Simulation summary

When MnGe4 (space group Im-3m) is calculated with r2SCAN (remark: doubtful), the volume is 18.8 Å³/atom.
We ran HSE12 on Ti₁₀CdIn intermetallic (space group C2/m) (uniaxial [100] strain of -3%) and found that its volume is 17.6 Å³/atom.
We ran LDA on monoclinic HfO2 (space group P21/c) (at 6 GPa) and found that its volume is 10.7 Å³/atom. When HfO2 (P21/c) at ambient pressure is measured, the volume is 11.53 Å³/atom (diffraction).
When Al₂CO (space group I-42d) is calculated with LDA, the volume is 11.0 Å³/atom.